compound  space group  case  method  remark  result  experiment
V2Pt3S4Se6  P3m1, trigonal  (0001) in-plane biaxial strain of -0.75%  HSE06+D3(BJ)  -  theoretical energy band gap 0.00 eV  -
Mg2Sn5S5Se2  R3m, rhombohedral  -  BEEF-vdW  -  theoretical energy band gap 0.00 eV  -
Hf7Te  Fm-3m, cubic  -  BEEF-vdW  -  Voigt-Reuss-Hill Poisson ratio ν_VRH 0.302; isotropic aggregate VP 3.660 km/s; S-wave velocity of the polycrystalline material 1.951 km/s; Debye temperature from elastic constants 231.4 K  -
Y4ScP5  I4/m, tetragonal  -  r2SCAN  -  a 8.874 Å; cell parameter along the c axis 5.625 Å; mass density 4.164 g/cm^3; nearest-neighbor distance averaged over all atoms 2.766 Å  -
GaBN2  P-6m2  at 1 GPa  PBEsol+D3+SOC  -  theoretical energy band gap 1.42 eV  -
CaPb3Ge2O8  C2, monoclinic  -  DD-r2SCANH  -  theoretical energy band gap 4.83 eV  -
ordered Si1.5Sn0.5C  P3m1, trigonal  at a pressure of 8 GPa  HSE06  -  electronic density of states near the Fermi level (within about 0.4 eV) 0.087 states/eV per atom  -
GaB2As3  Imm2, orthorhombic  -  PBEsol  -  hole effective mass (harmonic mean over directions) 0.204 m_e  -
BaMg2LaCo  P4/mmm  -  BEEF-vdW  -  electronic density of states near the Fermi level (within about 0.2 eV) 0.744 states/eV per atom  -
Mo4IrRhCu2  P4/mmm, tetragonal  -  r2SCAN+SOC  -  electronic density of states near the Fermi level (within about 0.2 eV) 1.007 states/eV per atom  -
InAlPSb  P222_1, orthorhombic  -  PBEsol  -  incompressibility 59 GPa  -
RuF2I2  Cmmm, orthorhombic  -  r2SCAN  doubtful: it includes the strain energy of another functional's geometry  formation energy from the elements -1.16 eV/atom  -
Hg2BeTe3  I4/mmm, tetragonal  -  HSE06  -  average volume per atom 25.4 Å^3/atom  -
Mg6GeO8  Fm-3m, cubic  (001) in-plane biaxial strain of -1.6%  mTASK  -  electron band mass 0.43 m_e  -
Ti3Pt3Ge2Si  Imm2, orthorhombic  (001) in-plane biaxial strain of +0.8%  PBEsol  -  average volume per atom 17.1 Å^3/atom  -
C16H30Si2  P-1  at 1 GPa  r2SCAN+D3(BJ)  -  average volume per atom 8.2 Å^3/atom  C16H30Si2 (P-1) at ambient pressure: volume 9.78 Å³/atom (178 K, diffraction)
PtFeCo6  Cmmm, orthorhombic  -  PET-OMat-S (machine-learned potential)  -  softest optical mode frequency at q = 0 (negative if unstable) 87.46 1/cm  -
Ti4MoWNi2  P4/mmm, tetragonal  -  r2SCAN+rVV10  -  average volume per atom 14.5 Å^3/atom  -
Mn5Fe6Si  Immm, orthorhombic  -  MACE-MPA-0 (machine-learned potential)  without LO-TO splitting  maximum zone-center phonon frequency (no LO-TO splitting) 323 1/cm  -
Ni9AlSn2  I4/mmm, tetragonal  I4/mmm ordering, 67% unlike pairs  PET-OMat-S (machine-learned potential)  -  VRH shear modulus G 77.55 GPa; Young's modulus E in the Hill approximation 201.7 GPa; maximum zone-centre phonon frequency ω_max of the modelled cell 297.2 1/cm; energy per atom referenced to the P4/mmm atomic arrangement 9.403 meV atom⁻¹; Voigt-Reuss-Hill Poisson ratio ν_VRH 0.300; isotropic aggregate VP 5.536 km/s  -
ScCr2AlO6  R3, rhombohedral  +1.6% [0001] uniaxial strain, lateral dimensions fixed  MGGAC  -  maximum local spin moment 2.878 μ_B  -
L12 titanium trialuminide  Pm-3m, cubic  -  r2SCAN  -  formation energy from the elements -0.42 eV/atom  TiAl3 (I4/mmm): formation enthalpy -147.7 kJ/mol, or -0.3827 eV/atom (298 K, direct reaction calorimetry)
Si2C3  Imm2  at 2 GPa  r2SCAN+rVV10  -  a 2.726 Å; b 2.731 Å; cell parameter along the c axis 27.21 Å; mass density 3.023 g/cm^3; nearest-neighbor distance averaged over all atoms 1.776 Å; shortest C–X distance (X in the first shell) 1.605 Å  -
wolframite-type nickel molybdate  P2/c, monoclinic  -  PBEsol  -  maximum local spin moment 1.454 μ_B; median energy of optical excitations 2.716 eV  NiMoO4 (C2/m): ordered moment 1.62 μB (for Ni, 1.5 K, neutron powder diffraction)